Calculated properties

Task: estimate the DFT-r2SCAN result for spinel V2CuS4.
Answer: lattice parameter a 9.857 Å
In the lab, V2CuS4 (Fd-3m) shows a = 9.824 Å (spinel).

Q: What does MS2 give for D022 Pt3V?
A: The lattice parameter a is 3.832 Å and the length of lattice vector c is 7.861 Å.
Experimentally, Pt3V (I4/mmm) has a = 3.846, c = 7.796 Å.

Task: estimate the r²SCAN+rVV10 result for orthorhombic TaTlS3 [Pnma, No. 62].
Answer: lattice parameter a 9.194 Å, lattice constant b 3.503 Å and length of lattice vector c 14.274 Å
Experiment gives TaTlS3 (Pnma) a = 9.228, b = 3.503, c = 14.209 Å (diffraction, on the paper's own axes).

Task: estimate the r²SCAN+D4 result for monoclinic Nb2Cs3AsSe11 [Cc, No. 9].
Answer: lattice parameter a 15.359 Å, lattice constant b 13.923 Å, length of lattice vector c 10.282 Å and lattice angle β 98.14 degrees

Q: What does AM05 give for Ti4O7 [P-1]?
A: The lattice parameter a is 5.565 Å, the lattice constant b is 6.862 Å, the length of lattice vector c is 7.109 Å, the unit-cell parameter α is 64.06 degrees, the lattice angle β is 71.04 degrees and the unit cell angle ∠(a, b) is 75.17 degrees.
As measured, it has a = 5.593 Å (X-ray diffraction, on the paper's own axes).

Task: estimate the SCAN result for cubic Laves phase Al2Y.
Answer: lattice parameter a 7.854 Å
In the lab, it shows a = 7.843 Å (Cu2Mg type).

Q: What does LAK give for C15 Ru2La [Fd-3m, No. 227]?
A: The lattice parameter a is 7.907 Å.
Experiment gives Ru2La (Fd-3m) a = 7.704 Å (powder, 293 K, X-ray diffraction).

Task: estimate the B3LYP result for zero-dimensional perovskite Cs4PbBr6 [R-3c].
Answer: lattice parameter a 14.299 Å and length of lattice vector c 17.764 Å
Measurements on it find a = 13.73, c = 17.32 Å (trigonal, hexagonal setting, powder X-ray diffraction).

Task: estimate the DFT-PBE result for L12 Cu3Pt.
Answer: lattice parameter a 3.727 Å
As measured, it has a = 3.717 Å (cubic).

Task: estimate the RPBE result for hexagonal Co3V [P6_3/mmc, No. 194].
Answer: lattice parameter a 5.048 Å and length of lattice vector c 12.298 Å
As measured, it has a = 5.032, c = 12.27 Å (diffraction).

Q: What does LAK give for rock-salt ThN [Fm-3m]?
A: The lattice parameter a is 5.219 Å.
As measured, it has a = 5.159 Å (fcc).

Q: What does DFT (LDA) give for yellow-phase PbCsI3?
A: The lattice parameter a is 10.156 Å, the lattice constant b is 4.679 Å and the length of lattice vector c is 17.248 Å.
Experiment gives it a = 10.434, b = 4.79, c = 17.761 Å (293 K, diffraction, on the paper's own axes).

Q: What does HSEsol give for h-InTbO3?
A: The lattice parameter a is 6.257 Å and the length of lattice vector c is 12.161 Å.
As measured, InTbO3 (P63cm) has a = 6.309, c = 12.307 Å (273 K, diffraction).

Q: What does BLYP give for delta-Y2S3?
A: The lattice parameter a is 10.327 Å, the lattice constant b is 4.106 Å, the length of lattice vector c is 18.021 Å and the lattice angle β is 98.58 degrees.

Task: estimate the DFT-r2SCAN result for chalcopyrite InAgSe2 [I-42d, No. 122].
Answer: lattice parameter a 6.150 Å and length of lattice vector c 11.872 Å
In experiments on it, a = 6.102, c = 11.69 Å (chalcopyrite, 298 K).

Q: What does SCAN give for C15 ScIr2 [Fd-3m]?
A: The lattice parameter a is 7.302 Å.
Experimentally, it has a = 7.348 Å (C15).